Calculated properties

formula; symmetry; system; functional; volume per atom [Å^3/atom]; observed
Ba4CaZr5O15; Cmmm, no. 65; -; MACE-MPA-0 (machine-learned potential); 15; -
Co4Zr2Si5; Ibam, no. 72; -; DFT (PBE); 13; -
SrCu2O2; I41/amd; -; MACE-MPA-0 (machine-learned potential); 15; -
indium (In); Pm-3m, no. 221; -; AM05; 27; In (I4/mmm): volume 26.14 Å³/atom (diffraction)
TiSiC2; Cm; +1.2% biaxial strain in the (001) plane; DFT (PBE); 12; -
Ge2Ga2Te5; Cm; -; DFT (PBE); 29; -
TiSi; Cmmm; -; DFT (PBEsol); 14; -
CsTlBrF2; Imm2, no. 44; [001] axis strained uniaxially by -1%; MACE-MPA-0+D3(BJ) (machine-learned potential); 28; -
Ba2Mn5Ge3O18; P-6, no. 174; -; PBE+U; 15; -
CoNi2Si6; P-3m1; -0.5% biaxial strain in the (0001) plane; DFT (PBE); 13; -
HgZrTa2O8; Cm, no. 8; -; SevenNet-0+D3(BJ) (machine-learned potential); 13; -
Ca3Mn2Zn2As4; C2/m, no. 12; -; DFT (PBE); 22; -
CrB-type strontium monosilicide; -; (100) biaxial strain, ε = +1.2%; PET-OMAD-S (machine-learned potential); 27; unstrained SrSi (Cmcm): volume 27.64 Å³/atom (diffraction)
B31 manganese phosphide; -; [010] axis strained uniaxially by -1.5%; PET-OMat-S (machine-learned potential); 12; unstrained MnP (Pnma): volume 12.34 Å³/atom (diffraction)
WMoS2Se2; P-6m2, no. 187; [1-100] axis strained uniaxially by +1%; PBE+D3(BJ); 19; -
CoAl7; Cmmm; -; DFT (PBE); 15; -
WMoN2; P3m1, no. 156; under an applied pressure of 4 GPa; revPBE; 10; -
Sr3HfTi2O9; P4/mmm, no. 123; under an applied pressure of 16 GPa; DFT (r2SCAN); 12; -
Al2NP; P3m1, no. 156; (0001) biaxial strain, ε = +1.5%; SevenNet-l3i5 (machine-learned potential); 15; -
LiInB2C2; P-3m1, no. 164; -; PET-OMat-S (machine-learned potential); 10; -
Sc2GaN3; P-3m1, no. 164; -; PET-MAD-S 1.6 (machine-learned potential); 11; -
NiAg2Hg; C2/m, no. 12; -; DFT (PBE); 17; -
FeIrMn2; Fm-3m, no. 225; [001] axis strained uniaxially by +1%; SevenNet-l3i5 (machine-learned potential); 13; -
MnFePd6; P4/mmm, no. 123; -; DFT (PBEsol); 14; -